Simulation summary

tetragonal Ba2IrO4 (I4/mmm), biaxial ε_∥ = +1%, (001) plane; DFT (r2SCAN); lattice constant a 4.063 Å; lattice constant c 13.27 Å; density 8.048 g/cm³; mean distance to the nearest neighbour 2.217 Å; shortest distance from O to its first shell of neighbours 2.031 Å; longest distance from O to its first shell of neighbours 2.063 Å; vs measured: unstrained Ba2IrO4 (K2NiF4-type layered perovskite, tetragonal, I4/mmm): a = 4.03, c = 13.333 Å
monoclinic CaGe4O9 (C2), biaxial ε_∥ = -0.5%, (010) plane; GW (G₀W₀@r2SCAN); calculated band gap 5.82 eV
triclinic GeH3F2NOS (P-1), external pressure of 0.5 GPa; HSE06+BSE; binding energy of the lowest direct exciton 2.474 eV; energy of the lowest bright exciton 4.738 eV; refractive index at 589 nm with excitons 1.699
triclinic PtSCl2 (P-1), under biaxial strain of +2.4% in the (100) plane, other dimensions fixed; DFT-LDA; calculated smallest direct gap 1.753 eV
tetragonal SmIn2O4Cl (P4/mmm); SevenNet-l3i5 (machine-learned potential); elastic constant C11 173.0 GPa; elastic constant C12 57.00 GPa; elastic constant C13 17.04 GPa; elastic constant C33 74.15 GPa; elastic constant C44 -47.72 GPa
cubic Li2AuSb (F-43m), uniaxial strain ε = +0.75% along [110]; SevenNet-l3i5 (machine-learned potential); energy relative to the unstrained cell 0.042 meV/atom; uniaxial stress, positive in tension 0.099 GPa
orthorhombic AgCuHgGeSe4 (Ama2); PET-OMat-S (machine-learned potential); volume 26.0 Å³ per atom
V2W3Sn (Cmmm); PET-OMat-S (machine-learned potential); formation energy 0.24 eV per atom
tetragonal Na2TlSbO4 (I-42m); SevenNet-l3i5 (machine-learned potential) (remark: doubtful: the cell is unstable against strain in DFT); elastic constant C44 15.15 GPa; Poisson's ratio (Hill average) 0.337; longitudinal speed of sound in a polycrystal 3.138 km/s; transverse speed of sound in a polycrystal 1.555 km/s; elastic Debye temperature 198.4 K
tetragonal CoGaAl (P42/mmc), uniaxial strain ε = +3% along [001]; DFT (r2SCAN); volume 14.7 Å³ per atom
Tl5Br4I (C2/m), +1.5% biaxial strain in the (001) plane; DFT (r2SCAN) (remark: doubtful); hole mass (harmonic mean over directions) 0.442 m_e
monoclinic Ta3W2 (C2/m); DFT (PBEsol); lowest optical phonon at the zone centre (negative if imaginary) 112.1 cm⁻¹
cubic NaSrGeNbO6 (F-43m); BEEF-vdW; lowest optical phonon at the zone centre (negative if imaginary) -83.13 cm⁻¹
orthorhombic Mg2ZnAs2 (Ibam), uniaxial strain ε = +1.5% along [001]; DFT (r2SCAN); volume 19.8 Å³ per atom
cubic CsPbCl3 (Pm-3m), biaxial ε_∥ = -3%, (001) plane; MACE-MPA-0 (machine-learned potential); volume 36.3 Å³ per atom; vs measured: unstrained CsPbCl3 (Pm-3m): volume 35.22 Å³/atom (diffraction)
orthorhombic AuC6F5 (Cmcm); r2SCAN+D3(BJ); calculated smallest direct gap 2.693 eV